Simulation summary

We ran r2SCAN+rVV10 on a (1 1 0)-oriented surface of NiRu (P4/mmm, tetragonal) (5.4 Å thick film) and found that its density of states within about 0.2 eV of the Fermi level is 1.503 states/eV per atom.
When HgMg5S4Se2 (Cm, monoclinic) is calculated with PW91 (remark: doubtful: it includes the strain energy of another functional's geometry), the formation energy is -1.2 eV/atom.
We ran DFT-LDA on the (110) surface of HfZr2N3 (I4/mmm) (9.2 Å film) and found that its density of states within about 0.2 eV of the Fermi level is 0.374 states/eV per atom.
When Sb3Ga3P2As4 (Cm) is calculated with GGA-PBEsol, the mean distance from Ga to its 4 nearest neighbours is 2.453 Å.
We ran GGA-PBE on RuCuAl4 (P21/m, monoclinic) (remark: doubtful: it includes the strain energy of another functional's geometry) and found that its formation energy is -0.2 eV/atom.
We ran MACE-MPA-0 (machine-learned potential) on the (110) surface of L10 NiFe (P4/mmm) (5.3 Å film) and found that its surface energy is 2.4 J/m2.
Experimentally, W (Im-3m) has a band gap of 0 eV (a metal, no gap). We ran LDA (VWN) on W (tungsten) and found that its calculated band gap is 0.0 eV.
We ran r²SCAN on the neutral Vac_N defect in HfMoN2 (P3m1, trigonal) (36-atom host supercell) and found that its density of states within about 0.4 eV of the Fermi level is 0.419 states/eV per atom.